Formula  measured  Functional  Calculated lowest direct bandgap [eV]
KCl  band gap 8.7 eV  HSE06@PBE  6.327